1. InRhV2O8 in C2/m: r2SCAN meta-GGA volume 12.7 Å³ per atom
2. AlAs-based alloy (GaAs fraction: 39%, dopant: Be, doping level: 10^18.5/cm³, growth temp.: 720 °C, anion share: 0.5): VASP (PBEsol) log10 of the holes per cm³ 18.34, log10 of the solubility per cm³ 20.00, supersaturation -0.561 eV
3. AgCuLu2Pb2(10-12) slab in P3m1: r2SCAN meta-GGA adsorption energy of whole CH4 in r2SCAN -0.26 eV
4. Ba2ZnAsN in P21/m: r2SCAN meta-GGA density 5.45 g/cm³, energy above competing phases -38 meV/atom, cohesive energy 3.58 eV/atom
5. CaCl4Na2 in Pbam: r2SCAN+rVV10 net moment 0.00 μB per atom
6. BaLa4Y5(0001) slab in P-6m2: DFT (PBE) work function 2.24 eV
7. ScPt2Sn in Fm-3m: r2SCAN meta-GGA energy of formation -0.93 eV per atom
8. Ca5HO4 in I4/m, (001) surface: r2SCAN+rVV10 work function 3.34 eV
9. crystal of SnSe with sodium doping of 10^19.03 per cm³, thermally annealed at 250 °C following 380 °C growth at anion share 1 under hydrogen at 10^−2 bar: VASP (PBEsol) (remark: in holes, at the solubility limit) log10 of the doping limit per cm³ 20.46
10. B2C3Ni2Th3 in I4/mmm: r2SCAN meta-GGA density 10.01 g/cm³, energy above competing phases 7 meV/atom, cohesive energy 6.76 eV/atom, states at Fermi level 0.45 per eV per atom
11. B1 PbSe: r2SCAN+rVV10 volume 28.9 Å³ per atom [measured: volume 28.67 Å³/atom (298 K, diffraction)]
12. Al3Ga2Ge3Te4 in Pmn21: r2SCAN+rVV10 depth of a free layer's highest filled level below the vacuum's 4.84 eV, step in the vacuum level across a free layer 0.16 eV, calculated excess of a free layer's band gap over the crystal's 0.00 eV, net moment of a free layer 0 μB per nm²
13. ordered Cd0.6Zn0.4S in C2: r2SCAN+rVV10 volume 22.6 Å³ per atom
14. CsF7In2 in Cmmm: HSE06 hybrid DFT calculated band gap 6.08 eV
15. Tl2Re3Se6 in C2/c: r2SCANh calculated band gap 1.70 eV
16. Ge, doped with 10^20.63 cm⁻³ Ga, grown at 900 °C: our DFT code (r2SCAN) log10 of the holes per cm³ 20.63, log10 of the solubility per cm³ 20.94
17. AlCuSe4Si in I-4: HSE06+D3 energy of formation -0.63 eV per atom
18. As2Ba3O8 in R-3m: r2SCAN meta-GGA hole self-trapping energy 0.99 eV, depth of the self-trapped hole's level 2.79 eV
19. AuCu3-type Al3U(1 1 1) slab: RPBE adsorption energy of Cl by RPBE -1.82 eV, adsorption energy of OH by RPBE -1.41 eV, adsorption energy of Cl less that of OH by RPBE -0.41 eV
20. Eu2F2Te in I4/mmm: BEEF-vdW energy of formation -3.02 eV per atom
21. epsilon-NbN in P63/mmc: r2SCAN meta-GGA volume 10.8 Å³ per atom [measured: NbN (Fm-3m): volume 10.57 Å³/atom (diffraction)]
22. B2DyIr3 in P6/mmm: r2SCAN meta-GGA density 15.79 g/cm³, energy above competing phases 6 meV/atom, states at Fermi level 0.30 per eV per atom
23. Be2Te5Zn3 in C2: HSE06 hybrid DFT net moment 0.00 μB per atom
24. PrRh4Ge12 in Im-3: a learned potential, on a structure that the potential relaxed and DFT didn't volume by a learned potential, on a structure that it relaxed and DFT didn't 18.29 Å³ per atom, formation energy by a learned potential, on a structure that it relaxed and DFT didn't -0.261 eV per atom, energy above rivals by a learned potential, on a structure that it relaxed and DFT didn't 173 meV per atom
25. Cu at the Ga site of silica chabazite containing 1 Ge: our DFT code (PBE-D4) binding of CO 151 kJ/mol, binding of CO2 41.3 kJ/mol, density 1.82 g/cm³, largest sphere that passes 3.1 Å
26. Hf4In3N3 in R-3m: r2SCAN meta-GGA energy of formation -1.18 eV per atom
27. Br6Ca2Cd in P-31m: vdW-DF3-opt2 density 4.04 g/cm³
28. CuGaLa3S7 in P63: r2SCANh density 4.71 g/cm³
29. F4Zr in P21/c: r2SCAN meta-GGA volume 12.0 Å³ per atom [measured: F4Zr (P42/m): volume 12.04 Å³/atom (293 K, diffraction)]
30. CaGeCl4 in C2/m: HSE06 hybrid DFT calculated band gap 3.90 eV
31. Ba3Pd2Ag2 in Immm, (001) surface: r2SCAN meta-GGA work function 2.07 eV
32. NaMgF3 in Pnma: r2SCAN meta-GGA volume 11.1 Å³ per atom [measured: volume 11.20 Å³/atom (175 K, diffraction)]